{"formula": "ordered In0.625Ga0.375Te", "sg": "Pm, No. 6", "case": "(001) biaxial strain, ε_∥ = +1.5%, ε_⊥ = 0", "xc": "DFT-PBEsol", "mean in-plane stress, positive in tension [GPa]": 1.384}
{"formula": "MnRu2PtNi4", "sg": "P4/mmm", "xc": "DFT-PBEsol", "transverse speed of sound in a polycrystal [km/s]": 3.079, "elastic Debye temperature [K]": 448.2}
{"formula": "CuPN2", "sg": "I-42d", "case": "+2.4% biaxial strain in the (001) plane", "xc": "hybrid DFT (HSE06)", "lattice constant a [Å]": 4.590, "lattice constant c [Å]": 7.435, "density [g/cm³]": 5.195, "mean distance to the nearest neighbour [Å]": 1.772, "shortest distance from Cu to its first shell of neighbours [Å]": 2.161, "longest distance from Cu to its first shell of neighbours [Å]": 2.161, "lab value": "unstrained CuPN2 (I-42d): a = 4.503, c = 7.616 Å (powder X-ray diffraction)"}
{"formula": "CuAgAs2N4", "sg": "I-4, No. 82", "case": "in the unit cell of CuAgP2N4", "xc": "MS2", "calculated smallest direct gap [eV]": 0.855}
{"formula": "Mn2HgC", "sg": "R-3m", "xc": "DFT (r2SCAN)", "calculated band gap [eV]": 0.00}
{"formula": "Ir3GaC", "sg": "Pm-3m, No. 221", "xc": "HSEsol+SOC", "calculated band gap [eV]": 0.00}
{"formula": "Ag3PSe4", "sg": "Pmn21", "case": "-1.5% biaxial strain in the (001) plane", "xc": "hybrid DFT (HSE06)", "remark": "doubtful: this method may have relaxed the cell to another structure than the given one", "volume [Å³/atom]": 24.8}
{"formula": "hexagonal tungsten carbide", "sg": "P-6m2, No. 187", "case": "uniaxial strain ∥ [11-20]: +1.5%", "xc": "DFT (r2SCAN)", "lattice constant a [Å]": 2.912, "lattice constant c [Å]": 2.832, "density [g/cm³]": 15.49, "mean distance to the nearest neighbour [Å]": 2.196, "shortest distance from C to its first shell of neighbours [Å]": 2.196, "longest distance from C to its first shell of neighbours [Å]": 2.209, "lab value": "unstrained WC (hexagonal, P-6m2): density 15.8 g/cm³ (X-ray density); unstrained WC (simple hexagonal, P-6m2): a = 2.906, c = 2.837 Å (298 K)"}